{"compound": "TiMoSe4", "space_group": "Cm", "method": "rVV10", "E_f [eV atom⁻¹]": -0.72}
{"compound": "RhTeCl", "space_group": "C2/m", "system": "sheet, 3-layer stack", "method": "HSE06+D3(BJ)", "theoretical band-gap energy [eV]": 1.81, "expt.": "bulk RhTeCl (C2/m): band gap 0.7 eV (295 K, transmission EELS excitation onset)"}
{"compound": "UAu2", "space_group": "P6/mmm", "system": "(10-10)-oriented surface, 12.4 Å thick", "method": "rVV10", "remark": "not the ground state; doubtful: it includes the strain energy of another functional's geometry", "surface energy γ [J m-2]": 1.54}
{"compound": "Zr3CoGe2", "space_group": "Pnma", "system": "(001) surface, 15.6 Å film", "method": "DFT (r2SCAN)", "surface energy γ [J m-2]": 1.84}
{"compound": "MgBiO3", "space_group": "R3", "system": "Be substituting for Mg (site 1 of 2), 1 in 8", "method": "DFT-PBEsol", "substitution energy E_sub [eV]": 1.90}
{"compound": "Zr3N2", "space_group": "Immm", "method": "PET-OMAD-S (machine-learned potential)", "E_f [eV atom⁻¹]": -1.69}
{"compound": "CaPtAuAl2", "space_group": "P4/nmm", "system": "neutral N interstitial, 30-atom cell, from the pure elements", "method": "DFT-PBEsol", "formation energy E_f [eV]": 0.01}
{"compound": "Zr3PdAl3Ge2", "space_group": "P31m", "system": "zinc replacing germanium (Zn_Ge), 1 of 6 replaced", "method": "MS2", "remark": "doubtful: it includes the strain energy of another functional's geometry", "substitution energy E_sub [eV]": 0.44}
{"compound": "Zr2Co2Au", "space_group": "P4/mbm", "system": "(100)-oriented surface, 6.9 Å thick", "method": "r²SCAN+rVV10", "remark": "doubtful: it includes the strain energy of another functional's geometry", "surface energy γ [J m-2]": 2.31}
{"compound": "Ga4NAs3", "space_group": "Amm2", "system": "neutral lithium interstitial defect (Li_i), 32-atom simulation cell", "method": "DFT (r2SCAN)", "largest atomic shift in the host crystal [angstrom]": 1.329}
{"compound": "Ti2TaMo6", "space_group": "C2/m", "method": "DFT-PBEsol", "volume per atom [Å3/atom]": 15.6}
{"compound": "Au4Ag7", "space_group": "P-6m2", "system": "platinum replacing gold (Pt_Au) (11-fold site), 1 of 16 replaced", "method": "DFT-PBEsol", "average DOS within approximately ±0.4 eV of the Fermi level [states/eV per atom]": 0.285}